## PtPbSeTe (P4/mmm)
r2SCAN results
a-axis lattice constant: 4.079 Å
unit-cell parameter c: 5.953 Å
ρ_calc: 10.21 g/cc
mean nearest-neighbour (NN) spacing: 2.885 Å

## auricupride (AuCu₃), at 4 GPa
PBEsol results
a-axis lattice constant: 3.688 Å
ρ_calc: 12.83 g/cc
mean nearest-neighbour (NN) spacing: 2.608 Å
shortest bond length from Cu to its first coordination sphere: 2.608 Å
largest Cu–ligand distance in the first coordination shell: 2.608 Å
ΔV/V: -2.188 %
measured: AuCu3 (L1_2, Pm-3m) at ambient pressure: a = 3.75 Å

## CuIn (Pm3̄m, cubic)
PBE results
a-axis lattice constant: 3.284 Å
ρ_calc: 8.365 g/cc
mean nearest-neighbour (NN) spacing: 2.844 Å

## HfTiIr₂Si₄ (Pm, monoclinic), -3% uniaxial strain along [010]
r2SCAN results
a-axis lattice constant: 4.722 Å
b: 3.762 Å
unit-cell parameter c: 6.553 Å
ρ_calc: 10.32 g/cc
mean nearest-neighbour (NN) spacing: 2.416 Å
shortest bond length from Hf to its first coordination sphere: 2.467 Å

## MnGa4 (Im-3m)
PBEsol results
a-axis lattice constant: 5.511 Å
ρ_calc: 6.622 g/cc
mean nearest-neighbour (NN) spacing: 2.386 Å
measured: a = 5.596 Å (cubic PtHg4 type, 300 K, powder X-ray diffraction)

## HfNiP (Pnma, orthorhombic)
PBE results
a-axis lattice constant: 6.298 Å
b: 3.695 Å
unit-cell parameter c: 7.147 Å
measured: a = 6.24, b = 3.716, c = 7.135 Å (on the paper's own axes)

## NaNiO₂ (Cmcm, orthorhombic), spins alternating (110) planes
PBEsol results
a-axis lattice constant: 3.015 Å
b: 5.019 Å
unit-cell parameter c: 10.42 Å
ρ_calc: 4.798 g/cc
mean nearest-neighbour (NN) spacing: 2.006 Å
measured: NaNiO2 (monoclinic low-temperature form, C2/m): density 4.72 g/cm³

## AlBNP (P6̄m2, hexagonal)
PBE+D3(BJ) results
a-axis lattice constant: 3.156 Å
unit-cell parameter c: 6.513 Å
ρ_calc: 2.446 g/cc
mean nearest-neighbour (NN) spacing: 1.822 Å

## MoSi₂C₃ (P3m1, trigonal), +1.5% biaxial strain in the (0001) plane
PBEsol results
a-axis lattice constant: 3.133 Å
unit-cell parameter c: 16.05 Å
ρ_calc: 4.578 g/cc
mean nearest-neighbour (NN) spacing: 1.926 Å
shortest bond length from Si to its first coordination sphere: 1.889 Å
largest Si–ligand distance in the first coordination shell: 1.953 Å

## SnSi₂C₃ (I4̄m2, tetragonal), -1.2% biaxial strain in the (001) plane
PBEsol results
a-axis lattice constant: 3.192 Å
unit-cell parameter c: 13.96 Å
ρ_calc: 4.926 g/cc
mean nearest-neighbour (NN) spacing: 1.937 Å
shortest bond length from C to its first coordination sphere: 1.895 Å
largest C–ligand distance in the first coordination shell: 2.126 Å

## PtNi₇Si₈ (Cm, monoclinic), +1.5% uniaxial strain along [010]
PBE results
a-axis lattice constant: 11.33 Å
b: 6.844 Å
unit-cell parameter c: 5.234 Å
ρ_calc: 6.797 g/cc
mean nearest-neighbour (NN) spacing: 2.305 Å
shortest bond length from Pt to its first coordination sphere: 2.383 Å

## W₃MoO₁₂ (P4/mmm, tetragonal)
PBEsol results
a-axis lattice constant: 7.606 Å
unit-cell parameter c: 3.803 Å
ρ_calc: 6.337 g/cc
mean nearest-neighbour (NN) spacing: 1.900 Å
shortest bond length from W to its first coordination sphere: 1.901 Å
largest W–ligand distance in the first coordination shell: 1.907 Å

## L10 CoPt
PBEsol results
a-axis lattice constant: 2.657 Å
unit-cell parameter c: 3.658 Å
ρ_calc: 16.33 g/cc
mean nearest-neighbour (NN) spacing: 2.622 Å
measured: a = 2.691, c = 3.684 Å (diffraction); CoPt (phase not stated): density 15.74 g/cm³ (annealed, partially ordered)

## Zr2N2S (P-3m1)
PBEsol results
a-axis lattice constant: 3.594 Å
unit-cell parameter c: 6.371 Å
ρ_calc: 5.650 g/cc
mean nearest-neighbour (NN) spacing: 2.258 Å
shortest bond length from N to its first coordination sphere: 2.123 Å
largest N–ligand distance in the first coordination shell: 2.168 Å
measured: a = 3.605, c = 6.412 Å (diffraction)

## delta3-MoN, -1.5% biaxial strain in the (0001) plane
PBE results
a-axis lattice constant: 5.667 Å
unit-cell parameter c: 5.712 Å
ρ_calc: 9.195 g/cc
mean nearest-neighbour (NN) spacing: 2.142 Å
shortest bond length from N to its first coordination sphere: 2.124 Å
largest N–ligand distance in the first coordination shell: 2.220 Å
measured: unstrained MoN (hexagonal, P63mc): a = 5.725, c = 5.608 Å (superstructure cell with doubled axes); unstrained MoN (phase not stated): density 9180 kg/m³

## α-NaS, -2% uniaxial strain along [1-100]
PBE results
a-axis lattice constant: 7.571 Å
unit-cell parameter c: 5.396 Å
ρ_calc: 2.020 g/cc
mean nearest-neighbour (NN) spacing: 2.518 Å
shortest bond length from Na to its first coordination sphere: 2.838 Å
largest Na–ligand distance in the first coordination shell: 2.962 Å
measured: unstrained NaS (α, Na2O2 type, P-62m): a = 7.629, c = 5.394 Å (X-ray diffraction), density 2.01 g/cm³